Computed values

Task: estimate the DFT (PBEsol) result for Ge1 Si3 Ti3 Zr1 (No. 6).
Answer: density of states within about 0.2 eV of the Fermi energy 0.291 states/eV per atom

Q: What does Tersoff (force field) give for Ge1 Si1 (No. 40) (+3% shear, axes [001] and [010])?
A: The min. optical phonon freq. at Γ (imag. as negative) is 121.8 cm⁻¹.

Task: estimate the DFT (PBE) result for a sheet of VReSe2S2 (+1% uniaxial strain in its plane, at right angles to a shortest lattice vector, other dimensions held).
Answer: ΔE vs. the undeformed cell 0.955 meV/atom and uniaxial membrane stress (negative in compression) 1.117 N/m

Task: estimate the HSE06@PBE result for Mo1 Te4 W1 (No. 164).
Answer: calculated minimum direct energy gap 1.452 eV

Q: What does DFT (PBEsol) give for an atomically thin sheet of Nb1 Te2 (remark: without LO-TO splitting)?
A: The highest-frequency Γ mode without LO–TO splitting is 255 cm⁻¹.

Task: estimate the DFT (PBE) result for Hf3Ta3Al6C10 (P-3m1) (remark: doubtful: it includes the strain energy of another functional's geometry).
Answer: ΔH_f -0.5 eV atom⁻¹

Q: What does DFT-LDA give for Cl2 Mn1 (No. 12) (+4.5% shear, axes [010] and [100]) (remark: doubtful)?
A: The directionally averaged hole effective mass (harmonic mean) is 1.814 m₀.

Q: What does DFT (PBE) give for an atomically thin sheet of Se2 Sn1?
A: The ionization energy is 5.7 eV.

Q: What does DFT-LDA give for Ni9Al2Ge (P4/mmm)?
A: The net magnetic moment μ is 0.1 μB per atom.

Q: What does DFT (PBEsol) give for Si2 Ti1 V1 (No. 47)?
A: The density of states within about 0.2 eV of the Fermi energy is 0.700 states/eV per atom and the avg. Fermi velocity v_F is 3.812 10⁵ m/s.

Task: estimate the DFT (PBEsol) result for Al1 Ga3 O6 (No. 8) (under uniaxial strain of +2% in the [010] direction).
Answer: unit cell dimension a 12.07 Å, b 3.085 Å, unit-cell parameter c 5.769 Å, mass density 5.287 g/cm3, avg. NN distance r_NN 1.839 Å and shortest Al nearest-neighbour distance 1.781 Å

Task: estimate the PET-MAD-S 1.6 (machine-learned potential) result for scheelite-type SrMoO4 (under uniaxial strain of +2% in the [001] direction).
Answer: ΔE vs. the undeformed cell 1.368 meV/atom and longitudinal stress in uniaxial tension (+) or compression (−) 1.543 GPa

Measurements on unstrained HgO (Imm2) find a volume of 16.13 Å³/atom (diffraction).
Task: estimate the PBE+D3(BJ) result for cinnabar-type HgO (+1.5% biaxial strain parallel to (0001)).
Answer: V/N 17 A^3/atom

Q: What does GW (G0W0 from LDA) give for C1 Mg1 Se1 Zr1 (No. 156)?
A: The calculated minimum direct energy gap is 1.617 eV.

Q: What does r2SCAN meta-GGA give for C1 Hf5 N4 (No. 166) (remark: doubtful: it includes the strain energy of another functional's geometry)?
A: The ΔH_f is -1.9 eV atom⁻¹.

Q: What does DFT (PBE) give for InGaZnO4 (R3m) (-1.5% biaxial strain in the (0001) plane)?
A: The out-of-plane strain ε_⊥ for the (0001) orientation is 1.394 %.

Task: estimate the PBE+D3(BJ) result for Mo1 Nb1 S4 (No. 187) (under uniaxial strain of -1% in the [1-100] direction).
Answer: unit cell dimension a 3.201 Å, unit-cell parameter c 11.96 Å, mass density 4.928 g/cm3, avg. NN distance r_NN 2.424 Å, shortest S nearest-neighbour distance 2.405 Å and longest S bond length in the first coordination shell 2.449 Å

Task: estimate the PET-OMat-S (machine-learned potential) result for Al1 Lu1 N2 (No. 123) (lattice fixed to that of ScAlN2).
Answer: C44 169.8 GPa

Q: What does MACE-MPA-0 (machine-learned potential) give for Al1 As1 Ga3 N3 (No. 8)?
A: The V/N is 14 A^3/atom.

In the lab, Sn (I4/mmm) shows a bulk modulus of 56.65 GPa (body-centered tetragonal, high-pressure phase, extrapolated to zero pressure, diamond anvil XRD).
Task: estimate the DFT-LDA result for bct Sn (I4/mmm).
Answer: B_0 56 GPa

Task: estimate the DFT (PBE) result for C1 O1 Ti1 Zn1 (No. 160) (+0.5% biaxial strain parallel to (10-10)).
Answer: out-of-plane strain ε_⊥ for the (10-10) orientation -0.504 %

Q: What does r²SCAN+rVV10 give for Ga1 In3 S1 Se3 (No. 156) (+3% biaxial strain parallel to (0001)) (remark: without LO-TO splitting)?
A: The highest-frequency Γ mode without LO–TO splitting is 265 cm⁻¹.

Task: estimate the HSE06 hybrid DFT result for an atomically thin sheet of Pt1 Te2.
Answer: calculated minimum direct energy gap 1.531 eV

Task: estimate the optB88-vdW result for ZrWO5 (I4mm).
Answer: ΔH_f -2.8 eV atom⁻¹

Q: What does PET-OMat-S (machine-learned potential) give for Al2 As2 Ga2 P1 Sb1 (No. 5)?
A: The V/N is 24 A^3/atom.

Q: What does DFT (PBEsol) give for TaNbO5 (Pm) (+0.8% biaxial strain in the (001) plane)?
A: The longest Nb bond length in the first coordination shell is 2.228 Å and the out-of-plane strain ε_⊥ for the (001) orientation is -0.525 %.

Q: What does r2SCAN meta-GGA give for Ge2 Ni7 Pt1 Si6 (No. 6) (+2.4% biaxial strain parallel to (010))?
A: The calculated electronic band gap is 0.0 eV.

Q: What does MACE-MPA-0 (machine-learned potential) give for Co1 Hf1 Ni1 Si2 (No. 131)?
A: The Hill shear modulus is 87.21 GPa, the E_VRH is 224.4 GPa, the highest zone-center phonon frequency of the computed cell is 478.8 cm⁻¹, the energy per atom referenced to the P4/nmm atomic arrangement is 9.947 meV/atom, the Poisson's ratio ν_H in the Hill approximation is 0.286 and the longitudinal sound velocity v_l (polycrystalline) is 5.813 km s⁻¹.

Q: What does DFT (PBE) give for S6 Sr2 Ti1 Zr1 (No. 164)?
A: The V/N is 24 A^3/atom.

Task: estimate the DFT (PBEsol) result for an atomically thin sheet of Cl2 In1 Se2 Y1 (remark: doubtful).
Answer: electron affinity χ 4.2 eV

Q: What does PET-OMat-S (machine-learned potential) give for wurtzite MgS (P63mc)?
A: The Hill shear modulus is 17.73 GPa, the E_VRH is 48.03 GPa, the C11 is 80.32 GPa, the C12 is 45.24 GPa, the C13 is 42.63 GPa and the C33 is 73.77 GPa.

Q: What does DFT (PBE) give for rock-salt LaSb (+1% biaxial strain parallel to (001))?
A: The min. optical phonon freq. at Γ (imag. as negative) is 108.7 cm⁻¹.